First-principles data

[HSE] AlSiCN [P3m1, #156]: theoretical widest DOS gap near the Fermi level EF = 4.416 eV, theoretical gap between the highest occupied and lowest unoccupied levels = 4.416 eV
[PET-OMat-S (machine-learned potential)] NbIr2 [I4_1/amd, #141]: ΔHf = -0.56 eV per atom
[r²SCAN] V2Zn3HgGa2 [Fmmm, #69]: ΔHf = -0.02 eV per atom
[HSE] LuInO3(001) surface [Pnma, #62], 10.8 Å thick: theoretical minimum direct band gap = 3.120 eV
[MACE-MPA-0 (machine-learned potential)] Mn2Fe3Al3 [Immm, #71]: ΔHf = -0.24 eV per atom
[r²SCAN+rVV10] Pb4SnS5(100) surface [I4/m, #87], 4.6 Å thick: IP = 4.49 eV
[r²SCAN] AlPTe2Se2 [P1, #1]: incompressibility = 18 GPa
[r²SCAN+rVV10] Ru3Rh2CoAl6(001) surface [Immm, #71], 6.3 Å thick: D(E) averaged from about 0.2 eV below to about 0.2 eV above EF = 0.513 states/eV per atom
[LAK] Na2PdH4(100) surface [I4/mmm, #139], 13.1 Å thick: theoretical minimum direct band gap = 2.583 eV
[r²SCAN+rVV10] Y8Sb3Te4S [R-3m, #166], Sn_Sb, 1 out of 6: substitution energy E_sub = 0.80 eV
[PET-OMAD-S (machine-learned potential)] ZrPt4Pd(010) surface [Cmcm, #63], 17.8 Å thick: E_surf = 2.29 J/m²
[GGA-PBEsol] Fe6GaGe [P4/mmm, #123], Si_Ge, 1 out of 4: substitution energy E_sub = -0.60 eV
[optB88-vdW] Sc2NS [P6_3/mmc, #194], N_S[0], 32-site supercell: D(E) averaged from about 0.4 eV below to about 0.4 eV above EF = 0.354 states/eV per atom
[vdW-DF3-opt2] zinc-blende InAs [F-43m], Te substituting for In, 1 in 16 (remark: doubtful): substitution energy E_sub = 2.28 eV
[GGA-PBEsol] DyAl3 [Pm-3m], (111) surface, 7.3 Å film: E_surf = 1.47 J/m²
[LDA] Nb2Pt3S6Se4 [P3m1], neutral Pt-on-S antisite (site 3 of 6), 45-atom cell, from the pure elements (remark: doubtful: it includes the strain energy of another functional's geometry): ΔEf = 1.21 eV
[r²SCAN] CaAuP [P6_3/mmc, #194]: cell length a = 4.264 angstrom, lattice constant c = 7.945 angstrom; vs measured: a = 4.245, c = 7.87 Å (diffraction)
[mBEEF] Ba3Mg4Zn4 [I-42m], La substituting for Ba, 1 in 9: D(E) averaged from about 0.4 eV below to about 0.4 eV above EF = 0.789 states/eV per atom
[r²SCAN] HfZrO4 (hafnium zirconate) [I4_1/a, #88]: incompressibility = 197 GPa
[mBEEF] Ta2W(001) surface [I4/mmm, #139], 19.5 Å thick: D(E) averaged from about 0.2 eV below to about 0.2 eV above EF = 0.879 states/eV per atom
[optB88-vdW] Hf2AlB6(10-10) surface [P6/mmm, #191], 9.2 Å thick: D(E) averaged from about 0.2 eV below to about 0.2 eV above EF = 0.360 states/eV per atom
[r²SCAN] Ca4PtBiO [I4mm, #107]: D(E) averaged from about 0.4 eV below to about 0.4 eV above EF = 0.310 states/eV per atom
[r²SCAN+rVV10] Ta2W2S3Se5 [P3m1, #156], V_S[0] (site 2 of 3), 36-site supercell: average outward movement of the atoms coordinating the defect site = -0.002 angstrom, maximum host-atom displacement = 0.077 angstrom
[SG4] TiAuIn [Cmcm, #63] (remark: doubtful: the average over energy may be far from the value at the Fermi level itself, and can even change the other way): D(E) averaged from about 0.4 eV below to about 0.4 eV above EF = 0.928 states/eV per atom